crystal; space group; system; theory; atomic volume [Å^3/atom]; lab value
EuCo2C2; I4/mmm; -; DFT (r2SCAN); 11.8; -
C3Sb4; P321; -; r²SCAN+rVV10; 21.5; -
SbI5Cl4; P1; -; optB86b-vdW; 36.0; -
Zr5GaBi; I4/mmm; -; DFT (r2SCAN); 22.0; -
Cu3FeGaRh3O9; P3m1; -; r²SCAN+U; 11.4; -
PbTiO2; Cmcm; spin polarization neglected; r²SCAN+U+rVV10; 16.6; -
In2HfGeTe6; P3; -; r²SCAN+rVV10; 32.3; -
Ti7VRu16Ge8; Fm-3m; -; DFT (r2SCAN); 13.7; -
Sn2IrO6; Cmmm; -; r²SCAN+rVV10; 11.5; -
Li8MnCr(PO4)2P2; P-4; -; hybrid DFT (HSE06); 11.8; -
N2Se2SCl; Pbca; -; HSE06+D3; 20.4; volume = 21.30 Å³/atom (120 K, diffraction)
TaReC; P4/nmm; -; DFT (r2SCAN); 12.4; -